## IrSb (space group P6<sub>3</sub>/mmc)
r2SCAN results
modulus of rigidity (G): 68 GPa
modulus of elasticity: 182 GPa

## MgF2 (space group Pa-3)
HSE06 results
theoretical energy gap: 9.4 eV
measured: MgF2 (P42/mnm): band gap 12.4 eV (reflectance)

## Ta<sub>3</sub>NpB<sub>4</sub>O<sub>16</sub> (space group C222), (110) face
r2SCAN results
surface energy per unit area: 0.8 J/m^2

## CsTiO<sub>10</sub>N<sub>3</sub> (space group P2<sub>1</sub>)
HSE06 results
theoretical energy gap: 4.2 eV

## WV<sub>2</sub>Sr<sub>3</sub>O<sub>9</sub> (space group P4/mmm)
r2SCAN results
atomic volume: 12 Å^3/atom

## RaB6 (space group Pm-3m)
r2SCAN results
magnetic moment per atom: 0.0 μ_B/atom

## Bi<sub>2</sub>O<sub>3</sub> (space group I-43m)
HSE06 results
theoretical direct gap E<sub>g</sub>^dir: 0.99 eV
measured: Bi2O3 (β, tetragonal, P-421c): band gap 2.58 eV

## Sr2Pt (space group I4/mcm)
r2SCAN results
magnetic moment per atom: 0.0 μ_B/atom

## La<sub>3</sub>CCl<sub>3</sub> (space group I4<sub>1</sub>32)
r2SCAN results
bulk resistivity times mean free path, ρ<sub>0λ</sub>: 64.1 10⁻¹⁶ Ω m²
ρλ along the best axis: 64.1 10⁻¹⁶ Ω m²
ρ<sub>0λ</sub> along the worst transport axis: 64.1 10⁻¹⁶ Ω m²
degree of current spin polarization (negative when minority-spin dominated): 0.00 %

## Ta<sub>13</sub>TiC<sub>7</sub> (space group P3)
HSE06, intrinsic part, bands filled at 300 K results
remark: two meshes differ by 65
HSE06 spin Hall conductivity with spin polarization parallel to the spin current: 93 ħ/e S/cm

## baddeleyite-type TaON, temperature: 300
Boltzmann equation in r2SCAN results
BTE-calculated mean phonon thermal conductivity κ<sub>ph</sub> at 300 K using the r²SCAN functional: 24.42 W/mK
300 K lattice thermal conductivity (LTC) in the lowest-κ direction from r2SCAN Boltzmann transport calculations: 23.14 W/mK
lattice thermal conductivity anisotropy ratio κ<sub>max</sub>/κ<sub>min</sub> at 300 K (BTE, r2SCAN): 1.09
mean relative phonon linewidth at 300 K (BTE, r2SCAN): 0.87 %
wave-like tunneling fraction of the lattice thermal conductivity at 300 K from the Boltzmann transport equation with r2SCAN: 1.27 %

## Ba15O14 (space group P-3m1)
r2SCAN, from the optical spectrum results
intraband plasma frequency: 1.22 eV

## SnMg<sub>2</sub>O<sub>4</sub> (space group Cmmm)
HSE06 results
theoretical energy gap: 4.8 eV

## B3 ZnO
DD-r2SCANH with spin-orbit coupling results
DD-r2SCANH minimum direct gap minus fundamental gap: 0.00 eV

## Zr<sub>5</sub>Mg<sub>2</sub>O<sub>12</sub> (space group P1)
r2SCAN results
atomic volume: 12 Å^3/atom

## RaZrS3 (space group Pnma), (121) surface
r2SCAN+rVV10 results
surface energy per unit area: 0.8 J/m^2

## IrPdPt (space group P4/nmm)
r2SCAN+rVV10 results
magnetic moment per atom: 0.0 μ_B/atom

## Al<sub>5</sub>Mn<sub>3</sub> (space group I4/mmm), (001) face
r2SCAN results
surface energy per unit area: 1.6 J/m^2

## SiTe<sub>2</sub> (space group P2<sub>1</sub>/c)
HSE06 results
theoretical direct gap E<sub>g</sub>^dir: 1.60 eV

## Cu3Al4Si4 (space group Ibam), (150) surface
r2SCAN results
surface energy per unit area: 0.9 J/m^2

## Hf2Ir5AlB2 (space group P4/mbm)
PBEsol results
magnetic moment per atom: 0.0 μ_B/atom

## Al<sub>4</sub>CoFe<sub>2</sub>Mn (space group P4/mmm), (104) face
r2SCAN results
surface energy per unit area: 1.7 J/m^2

## TlCuO (space group C2/c)
r2SCAN+U results
theoretical volume deformation potential of the minimum direct band gap: -0.84 eV

## Ti4VMo3C8 (space group R-3m)
PBEsol results
modulus of rigidity (G): 220 GPa
modulus of elasticity: 534 GPa

## Cu<sub>2</sub>NaO<sub>3</sub> (space group Pmmn), spin-orbit: if heavy
r2SCAN results
r2SCAN electron-phonon resistivity at 300 K in the lowest-resistivity direction, including any SOC correction: 7.78 μΩ·cm
r2SCAN electrical resistivity anisotropy ratio (max/min, including any SOC correction): 125.92
phonon-limited resistivity at 77 K from the Ziman formula (r2SCAN, including any spin-orbit correction): 2.24 μΩ·cm
(1/ρ)(dρ/dT) of the phonon-limited resistivity at 300 K in r2SCAN with any SOC correction: 0.453 % per K
r2SCAN Drude scattering time τ of electrons at 300 K, including any SOC correction: 20.4 fs
Drude plasma frequency from r2SCAN, SOC-corrected where applicable: 3.29 eV

## Bi<sub>2</sub>Nd (space group Cmce)
r2SCAN+rVV10 results
remark: 4f levels left out
theoretical energy gap: 0.0 eV

## Ga<sub>2</sub>MoTi<sub>5</sub>H<sub>2</sub> (space group P4/mmm)
r2SCAN results
bulk modulus K: 146 GPa

## GaP (space group P63mc)
r2SCAN results
theoretical density: 4.13 g/cm³
E<sub>compound</sub> − E<sub>competing</sub> phases: -457 meV/atom
E<sub>coh</sub>: 3.64 eV atom⁻¹
measured: GaP (F-43m): cohesive energy 3.56 eV per atom (bulk 3D crystal); GaP (zincblende, F-43m): density 4138 kg/m³ (298 K)

## Mo<sub>2</sub>Rb<sub>3</sub>N<sub>5</sub> (space group R-3c), (01-12) face
r2SCAN results
ionisation energy: 3.4 eV

## AlCr<sub>6</sub>Si<sub>2</sub>B<sub>6</sub> (space group Cmmm)
r2SCAN results
atomic volume: 9 Å^3/atom

## HfRb<sub>2</sub>O<sub>3</sub> (space group P2<sub>1</sub>/m)
r2SCAN0 results
magnetic moment per atom: 0.0 μ_B/atom

## AlTi<sub>2</sub>HfB<sub>8</sub> (space group P6/mmm)
r2SCAN results
formation energy per atom: -0.8 eV atom⁻¹